WO2F2 (Pmc21) (-1% biaxial strain in the (100) plane) was studied in rev-vdW-DF2, where its volume per atom equals 19.2 Å³/atom.
gamma-Zn3P2O8 (P21/c) was studied in PET-OMAD-S (machine-learned potential), where its volume per atom equals 12.3 Å³/atom. In the lab, Zn3P2O8 (C2/c) shows a volume of 12.80 Å³/atom (diffraction).
YPt2SnP (#129) was studied in GGA-PBEsol, where its volume per atom equals 19.2 Å³/atom.
ScAlN2 (#156) was studied in PET-OMAD-S (machine-learned potential), where its volume per atom equals 12.3 Å³/atom.
RuCo5Ni (#8) (ε_[010] = -1.2%, uniaxial) was studied in GGA-PBE, where its volume per atom equals 11.3 Å³/atom.
Zr5Ge3 (#193) (ε_[0001] = +3%, uniaxial) was studied in SevenNet-0 (machine-learned potential), where its volume per atom equals 20.4 Å³/atom.
cubic CdTe (-1% isotropic strain within the (111) plane) was studied in CHGNet 0.3.0+D3(BJ) (machine-learned potential), where its volume per atom equals 34.6 Å³/atom. When unstrained CdTe (F-43m) is measured, the volume is 34.01 Å³/atom (diffraction).
HgI (Fm-3m) was studied in r2SCAN+D3(BJ), where its volume per atom equals 33.2 Å³/atom. In experiments on HgI (I4/mmm), the volume is 35.39 Å³/atom (diffraction).
Within GGA-PBE, zincblende InSb is found to have a volume per atom of 36.5 Å³/atom. As measured, it has a volume of 33.85 Å³/atom (diffraction).
Within r²SCAN, GeSi9C4 (#8) (+0.5% isotropic strain within the (100) plane) is found to have a volume per atom of 14.3 Å³/atom.
Within optB88-vdW, CuAu-ordered InGaSb2 (#115) is found to have a volume per atom of 33.5 Å³/atom.
Within r²SCAN, Ta2O5 (#139) is found to have a volume per atom of 18.8 Å³/atom. Experiment gives Ta2O5 (Pmmm) a volume of 12.73 Å³/atom (diffraction).